DFT results

Formula & Symmetry & System & Method & Remark & Result & observed \\
\hline
Sc$_{5}$In$_{2}$N$_{7}$ & #12 & C2/m ordering, 48% unlike pairs & DFT-PBEsol & - & mean atomic volume 11.6 Å³/atom & - \\
TlIrS$_{2}$ & #194 & - & PET-OMat-S (machine-learned potential) & - & formation energy from the elements -0.34 eV/atom & - \\
BaAg$_{2}$Ge$_{3}$ & #191 & at the lattice parameters of BaAg$_{2}$Sn$_{3}$ & DFT-r2SCAN & - & mean density of states in a window of roughly ±0.2 eV centred on E$_{F}$ 0.431 states/eV per atom & - \\
In2Ga2As3Sb & Fmm2 & - & AM05 & - & calculated band gap 0.00 eV & - \\
Lu$_{3}$ScHfN$_{4}$ & #8 & - & optPBE-vdW & - & mean density of states in a window of roughly ±0.2 eV centred on E$_{F}$ 0.317 states/eV per atom & - \\
BiSe$_{2}$ & #12 & uniaxially strained by -2.4% along [010] & r2SCAN+D3(BJ) & - & conduction-band effective mass 0.22 m₀ & - \\
Ti3PbO & Pm-3m & on the lattice of Ti3SnO & PBEsol+DMFT & - & highest long-lived on-site d-electron moment in the paramagnetic (PM) phase 0.531 Bohr magnetons; largest instantaneous d-electron local moment 1.698 Bohr magnetons; mass enhancement factor 1.592 & - \\
rock salt CdS & - & external pressure of 7.5 GPa & WC & doubtful: the gap is so narrow that the bands may be crossed or inverted & calculated band gap 0.07 eV & CdS (P63mc) at ambient pressure: band gap = 2.5 eV \\